Calculated properties

AuCrS2 (R-3m) by PET-OMat-S (machine-learned potential) -> volume per atom 19 Å^3/atom; vs observed: AuCrS2 (R3m): volume = 18.78 Å³/atom (diffraction)
FeAu2Cu (P4/mmm) by GGA-PBEsol -> volume per atom 14 Å^3/atom
gallium mononitride (GaN) (P4$_{2}$/mnm, no. 136) by PET-OMAD-S (machine-learned potential) -> volume per atom 12 Å^3/atom; vs observed: GaN (P63mc): volume = 11.52 Å³/atom (diffraction)
TiPt$_{2}$Cu (I4/mmm, no. 139) by DFT-LDA -> volume per atom 14 Å^3/atom
PtZn$_{2}$Ga (P6$_{3}$/mmc, no. 194) by PET-OMat-S (machine-learned potential) -> volume per atom 16 Å^3/atom
Cd2HgZnSe4 (P-4m2) by AM05 -> volume per atom 27 Å^3/atom
aluminium monotelluride (AlTe) (R$\bar{3}$m, no. 166), +0.75% (0001) biaxial strain by r2SCAN+D3(BJ) -> volume per atom 32 Å^3/atom
ScNi$_{4}$Ga (Cmmm, no. 65) by MACE-MPA-0 (machine-learned potential) -> volume per atom 13 Å^3/atom
NaCuC$_{2}$ (P4/mmm, no. 123) by rev-vdW-DF2 -> volume per atom 17 Å^3/atom
magnesium metastannate (MgSnO$_{3}$) (P2$_{1}$/m, no. 11) by SevenNet-0+D3(BJ) (machine-learned potential) -> volume per atom 14 Å^3/atom
Pb$_{2}$SbI (R$\bar{3}$m, no. 166) by r2SCAN meta-GGA -> volume per atom 37 Å^3/atom
titanium (Ti) (P6/mmm, no. 191), uniaxial [1$\bar{1}$00] strain of +2.4% by r2SCAN meta-GGA -> volume per atom 17 Å^3/atom; vs observed: unstrained Ti (P63/mmc): volume = 17.66 Å³/atom (diffraction)